Simulation summary

Calculations on AgCuIn2 (Pmm2, No. 25) with PBEsol yield a lowest optical phonon at the zone centre (negative if imaginary) of 38.09 cm⁻¹. Calculations on NiSn (Pnma, No. 62) with PBEsol yield a density of 9.079 g/cm³, a mean distance to the nearest neighbour of 2.519 Å, a lattice constant a of 5.797 Å, a lattice constant b of 3.836 Å, a lattice constant c of 5.836 Å and a mean distance from the Sn site to its 8 nearest neighbours of 2.740 Å. With SCAN, we obtain for WAsI (P-6m2, No. 187) (at 2 GPa) a density of states at the Fermi level of 0.762 states/eV per atom. Calculations on Li2SrNb2O7 (I4/mmm) (+1.5% biaxial strain in the (001) plane) with PBEsol yield a volume of 11.8 Å³/atom. Measurements on unstrained Li2SrNb2O7 (I4/mmm) find a volume of 11.76 Å³/atom (diffraction). Calculations on ordered W0.5Mo0.5Se1.25Te0.75 (P3m1, No. 156) (+3.6% shear strain between [11-20] and [1-100]) with PBE+D3(BJ) yield an energy relative to the unstrained cell of 6.006 meV/atom and a shear stress of 2.495 GPa. Calculations on ordered Cd0.5Mg0.5Cl2 (C2/m, No. 12) with r2SCAN+D3(BJ) yield a shear modulus (Hill average) of 12.36 GPa and a Young's modulus (Hill average) of 31.44 GPa. Calculations on Cd2SSe (P3m1) with HSE06 yield a calculated smallest direct gap of 1.759 eV. Calculations on La3ScO6 (Cm) with r2SCAN yield a mean distance from the Sc site to its 7 nearest neighbours of 2.517 Å. Calculations on ordered Na0.5Li0.5NbO3 (R3, No. 146) (+1% biaxial strain in the (11-20) plane) with PBEsol yield an energy relative to the unstrained cell of 1.311 meV/atom and a mean in-plane stress, positive in tension of 2.012 GPa. Calculations on Li2O (Pn-3m) with HSE03 yield a calculated smallest direct gap of 4.669 eV. Calculations on 4H-Ag (P63/mmc, No. 194) (started as P63/mmc) with PBE+D3(BJ) yield a density of states within about 0.2 eV of the Fermi level of 0.267 states/eV per atom. With PBEsol, we obtain for TaW2MoP4 (Amm2) a volume of 14.5 Å³/atom. With PBE, we obtain for Co2SiO4 (Fd-3m, No. 227) (at 12 GPa) a magnetic moment of 0.86 μB/atom. With RPBE, we obtain for YGaO3 (P3m1) (remark: doubtful: it relaxed to a cell whose proportions differ from the given one's by over 8%) a calculated smallest direct gap of 0.927 eV. With PBEsol, we obtain for La2FeAlO6 (R-3, No. 148) (+3% biaxial strain in the (0001) plane) (remark: doubtful) a largest spin moment on one atom of 0.893 μB and an energy relative to the unstrained cell of 20.65 meV/atom. With revPBE, we obtain for YNi2Si2 (I4/mmm, No. 139) (on the lattice of YPd2Si2) a calculated band gap of 0.00 eV.